DFT results

With r2SCAN, we obtain for rhombohedral K3N (R-3c) (no spin) a mean atomic volume of 48.3 A^3/atom. As measured, K3N (P63/mcm) has a volume of 49.98 Å³/atom (diffraction).
With r2SCAN, we obtain for cubic RbPN2 (Fd-3m) a mean atomic volume of 13.1 A^3/atom.
With r2SCAN, we obtain for Yb2RhAg3 (R-3m) a mean atomic volume of 19.9 A^3/atom.
With PBE, we obtain for rhombohedral CaZr2TaP4 (R-3m) a mean atomic volume of 19.1 A^3/atom.
With r2SCAN, we obtain for rhombohedral HoBiHg2O6 (R-3) a mean atomic volume of 14.2 A^3/atom.
With rev-vdW-DF2, we obtain for hexagonal MgGa2 (P63/mmc) a mean atomic volume of 19.1 A^3/atom. As measured, MgGa2 (P63/mmc) has a volume of 19.01 Å³/atom (diffraction).
Calculations on cubic ZrCd3 (Pm-3m) with r2SCAN yield a mean atomic volume of 21.1 A^3/atom. In experiments on ZrCd3 (P4/mmm), the volume is 20.99 Å³/atom (diffraction).
With HSE06+D3, we obtain for cubic RbMg2InCl6 (Fm-3m) a mean atomic volume of 24.2 A^3/atom.
With r²SCAN+rVV10, we obtain for RbNF6 (R-3) a mean atomic volume of 12.9 A^3/atom.
With r²SCAN+rVV10, we obtain for Ba7SrTi8O24 (R3m) a mean atomic volume of 12.7 A^3/atom.
Calculations on Li4BeN2 (Immm) with optB86b-vdW yield a mean atomic volume of 11.6 A^3/atom.
With PBEsol, we obtain for tetragonal BaPdH2 (I4/mcm) a mean atomic volume of 15.2 A^3/atom.